compound, space group, system, functional, result, experiment
geikielite (magnesium titanate), -, on the r2SCAN structure, evGW0, computed direct gap Eg^dir 6.26 eV, band gap = 3.7 eV (geikielite)
AgHg2InS4, "I-42m, tetragonal", -, GW (G0W0 from HSE06), computed direct gap Eg^dir 1.24 eV; computed band-gap energy (incl. SOC) 1.22 eV; computed lowest direct bandgap including spin-orbit interaction 1.22 eV, -
silver tungstate, "Pnn2, orthorhombic", on the r2SCAN structure, G0W0 from PBE, computed direct gap Eg^dir 3.03 eV, "optical gap = 3.22 eV (at an unstated temperature, on a commercial sample)"
barium copper sulfur fluoride, "P4/nmm, tetragonal", -, GW (G0W0 from r2SCAN), computed direct gap Eg^dir 3.15 eV; quasiparticle weight at the valence band maximum 0.73; quasiparticle weight at the conduction band minimum 0.80; computed band-gap energy (incl. SOC) 3.13 eV; computed lowest direct bandgap including spin-orbit interaction 3.13 eV, "band gap = 3.2 eV (298 K, bulk sample, undoped), band gap = 3.2 eV (P4/nmm, 298 K, bulk, undoped)"
sulvanite copper niobium selenide, "P-43m, cubic", on the r2SCAN structure, G0W0 from r2SCAN, computed direct gap Eg^dir 2.77 eV, "smallest direct gap = 2.45 eV (powder, optical absorption)"
NaCuSe, P4/nmm, -, GW (G0W0 from r2SCAN), computed direct gap Eg^dir 1.44 eV; computed band-gap energy (incl. SOC) 1.39 eV; computed lowest direct bandgap including spin-orbit interaction 1.39 eV, -
PtGeSe, Pca21, -, GW (G0W0 from r2SCAN), computed direct gap Eg^dir 1.39 eV; computed band-gap energy (incl. SOC) 0.79 eV; computed lowest direct bandgap including spin-orbit interaction 1.32 eV, -
CaYO2(O2), "Cm, monoclinic", -, GW (G0W0 from r2SCAN), computed direct gap Eg^dir 2.46 eV; computed band-gap energy (incl. SOC) 2.38 eV, -